Simulation summary

HSE06 gives GaCoCuSc in F-43m (remark: doubtful: a missing or small moment may come from starting with too little spin, or none) a cell volume per atom of 13.9 Å^3/atom.

rSCAN gives Hf2S in P63/mmc (under biaxial strain of -0.75% in the (0001) plane) a cell volume per atom of 19.1 Å^3/atom.

r2SCAN gives SnSr6GeO2 in Fm-3m a cell volume per atom of 26.5 Å^3/atom.

PBEsol gives CuPd7 in Fm-3m a cell volume per atom of 14.2 Å^3/atom.

vdW-DF3-opt2 predicts that MgS2 in Pa-3 (under biaxial strain of -2% in the (001) plane) has a cell volume per atom of 18.3 Å^3/atom.

MACE-MPA-0 (machine-learned potential) gives Si7C in Amm2 a cell volume per atom of 17.7 Å^3/atom.

BEEF-vdW predicts that ordered ZnS0.2Se0.8 in I4/mmm has a cell volume per atom of 19.5 Å^3/atom.

HSE06 predicts that SrHOBr in P63mc has a cell volume per atom of 20.4 Å^3/atom.

HSE06 gives BaCa3SbTe2Cl in Immm a cell volume per atom of 34.7 Å^3/atom.

PET-MAD-S 1.6 (machine-learned potential) gives Hf2InC MAX phase in P63/mmc a cell volume per atom of 17.5 Å^3/atom.

r2SCAN predicts that SiO2 in C2 (ε_[100] = -1.5%, uniaxial) has a cell volume per atom of 16.9 Å^3/atom. Experimentally, unstrained SiO2 (P3121) has a volume of 12.62 Å³/atom (diffraction).

SevenNet-l3i5 (machine-learned potential) gives InSc2BN4 in Pm a cell volume per atom of 12.5 Å^3/atom.